First-principles data

| Crystal | Symmetry | measured | Method | Average volume per atom [Å^3/atom] |
|---|---|---|---|---|
| Cd1 P4 Sr2 Zn3 | Pm, monoclinic | - | DFT (r2SCAN) | 21.4 |
| B2 Ir2 V1 | Cc, monoclinic | - | DFT (r2SCAN) | 10.8 |
| Ho2 Mg1 Ni2 | P4/mbm, tetragonal | - | DFT (r2SCAN) | 19.6 |
| Be2 Cu1 Fe1 | P4/mmm, tetragonal | - | DFT (r2SCAN) | 9.6 |
| Ba2InSbSe5 | Cmc21 | volume 29.56 Å³/atom (153 K, diffraction) | HSE06+D3 | 28.6 |
| Li1 Te3 Y1 Zn1 | Cmc2_1, orthorhombic | - | r2SCAN+rVV10 | 30.2 |
| RbAuSe | Pmma | RbAuSe (Cmcm): volume 31.76 Å³/atom (diffraction) | r2SCAN+rVV10 | 31.1 |
| Al1 Ga4 N5 | Imm2, orthorhombic | - | hybrid DFT (HSE06) | 11.2 |
| Hg1 Mg7 O18 Ta4 | P3, trigonal | - | r2SCAN+rVV10 | 11.1 |
| Ag1 K3 Te2 | Ibam, orthorhombic | - | r2SCAN+rVV10 | 41.8 |
| Cd3 Mg1 Se4 | I-42m, tetragonal | - | rev-vdW-DF2 | 28.4 |
| Ba1 Hg3 Te1 | P4/nmm, tetragonal | - | DFT (r2SCAN) | 37.0 |